When Au1 Li1 Mg1 Sn1 (F-43m) is measured, the volume is 16.89 Å³/atom (diffraction). With r2SCAN, we obtain for cubic Au1 Li1 Mg1 Sn1 (F-43m, #216) an average volume per atom of 18.7 Å^3/atom.

Calculations on hexagonal Ba1 Pt1 Zn1 (10-11) (P6_3/mmc, #194) with r2SCAN+rVV10 yield a γ_surf of 0.92 J/m^2.

Calculations on CuZnS2 (P-3m1) with r2SCAN yield a mass per unit volume of 4.39 g/cm^3, an energy relative to competing phases of 12 meV atom⁻¹, a crystal binding energy relative to isolated atoms of 3.44 eV atom⁻¹ and a Fermi-level density of states of 0.32 per eV per atom.

Calculations on Sr2ScIrSb2 (P-4m2) with r2SCAN+rVV10 yield an average volume per atom of 26.6 Å^3/atom.

Calculations on CaAl2Si2-type BaMg2As2 (P-3m1) with HSE06 yield an average volume per atom of 27.0 Å^3/atom.

With PBEsol interface lineup with HSE06 bulk band edges including spin-orbit coupling, we obtain for Sc3Si5-contacted silicon at a doping level of 2.5×10²⁰/cm³ an electron SBH of 0.328 eV.

With r2SCAN+rVV10, we obtain for tetragonal Ca1 In1 N1 (P4/nmm, #129) a mass per unit volume of 5.19 g/cm^3, a crystal binding energy relative to isolated atoms of 3.95 eV atom⁻¹ and a Fermi-level density of states of 0.12 per eV per atom.

With r2SCAN+rVV10, we obtain for cubic Au2 Ca1 Sc1 (110) (Fm-3m, #225) a γ_surf of 1.01 J/m^2.

Calculations on tetragonal Al10 Cs3 Ge2 Sr2 (001) (I4/mmm, #139) (another termination) with r2SCAN+rVV10 yield a work function Φ of 1.94 eV.

With r2SCAN+rVV10, we obtain for monoclinic ordered AgGaTe1.2S0.8 (P2, #3) a hydrogenic donor ionization energy ED of 12.30 meV, a donor Bohr radius of 51.3 Å and a static dielectric constant for point-charge screening of 11.4.

Calculations on cubic GaN with 30% cubic AlN, doped with 10^16.5 cm⁻³ Mg and 10^15 cm⁻³ P, grown at 1400 °C with anion share 1 and 10^−1 bar of hydrogen, annealed at 800 °C with r2SCAN (remark: hydrogen from H2 or its compound with the anion, whichever gives it the lower chemical potential) yield a position of the Fermi level at 300 K of 0.231 eV.

With r2SCAN, we obtain for monoclinic Al1 La2 Ru2 (111) (C2/c, #15) (remark: perhaps lowered by a distortion) a γ_surf of 1.12 J/m^2.